Compound & Space group & System & experimental value & Method & Result \\
\hline
intermetallic PdPt3 & Pm-3m & - & - & GGA-PBE & polycrystalline transverse sound velocity 1.794 km s⁻¹; Debye temperature from elastic wave velocities 241.9 K \\
ordered WGe0.75Si1.25 & Amm2 & neutral silicon vacancy (next to 1 Ge, 4 Si and 5 W), supercell of 24 atoms & - & optB88-vdW & N(E) within ~0.4 eV of EF 0.335 states/eV per atom \\
intermetallic ThPd4Al8 & C2/m & silver atom occupying a palladium lattice site, 1 out of 8 & - & r²SCAN & substitution energy 1.8 eV \\
Tl2O & R-3m & sheet, 2 layers & - & LDA & E_vac − E_VBM 5.1 eV \\
Hf2Ge & I4/mcm & (101) surface, 10.3 Å film & - & MACE-MPA-0 (machine-learned potential) & surface formation energy 1.8 J m⁻² \\
9R Li & R-3m & Y substituting for Li (site 1 of 2), 1 in 48 & - & SevenNet-l3i5 (machine-learned potential) & substitution energy 0.9 eV \\
ZnTe & P63mc & - & ZnTe (F-43m): volume 28.08 Å³/atom (diffraction) & GGA-PBEsol & mean atomic volume 28 A^3/atom \\
ordered Hf0.5Ti0.5O2(1 0 0) surface & C2/m & 10.1 Å slab & - & WC & E_vac − E_VBM 5.7 eV \\